Calculated properties

Bi2S3 (space group Pccn, no. 56), (001) plane strained biaxially by +2.4%, remaining dimensions unchanged by r²SCAN (remark: doubtful) -> directionally averaged hole effective mass (harmonic mean) 1.020 m_0
ordered CdS0.8Se0.2 (space group R3m, no. 160), (0001) plane strained biaxially by +1%, remaining dimensions unchanged by r²SCAN -> average electron effective mass 0.13 m_0
SnCs4O4 (space group C2/m, no. 12) by GGA-PBEsol (remark: doubtful) -> directionally averaged hole effective mass (harmonic mean) 2.559 m_0
CoRbC4O4 (space group I-4, no. 82) by r²SCAN -> average volume per atom 17 Å³ per atom; vs expt.: CoRbC4O4 (C2/c): volume = 19.09 Å³/atom (diffraction)
MoW2SiC4 (space group P3m1, no. 156), -3% isotropic strain within the (0001) plane by r²SCAN -> out-of-plane strain normal to (0001) 2.122 %
CS2 (space group P4_2/mnm, no. 136) by GLLB-SC -> average electron effective mass 1.79 m_0
Pt2Nb3Ti3 (space group R32, no. 155) by HSE -> calculated E_gap 0.0 eV
CsHBr2 (space group I4/mcm, no. 140), under +2.25% shear between [110] and [001] by HSE -> avg. NN distance rNN 2.212 Å, d_min(Cs–first shell) 3.752 Å, maximum distance from Cs to its first-shell neighbors 3.822 Å
Ni3PdTi2HfP4 (space group Pm, no. 6), (001) plane strained biaxially by +2%, remaining dimensions unchanged by HSE -> calculated E_gap 0.0 eV
Pb3Cd2S5 (space group R3m) by r²SCAN+rVV10 -> average volume per atom 26 Å³ per atom
AgNiGe2 (space group P2_1/m, no. 11) by LDA (remark: doubtful: it includes the strain energy of another functional's geometry) -> formation energy 0.0 eV/atom
TiPbGeO5 (space group C2/c, no. 15) by r²SCAN -> directionally averaged hole effective mass (harmonic mean) 0.840 m_0
NiAg9Ta2 (space group P4/mmm, no. 123) by r²SCAN (remark: doubtful) -> compression modulus 123 GPa
Ca2Pd3AgGa4 (space group P-4m2) by r²SCAN -> a-axis lattice constant 4.190 Å, c-axis length 10.91 Å, crystallographic density Dx 6.816 g/cc, avg. NN distance rNN 2.663 Å
Ga4Al4TeSe7 (space group P3m1), -1.5% biaxial strain in the (0001) plane by HSE06+D3(BJ) -> calculated E_gap 1.1 eV
AlIn3NP3 (space group P3m1, no. 156) by WC -> calculated E_gap 0.0 eV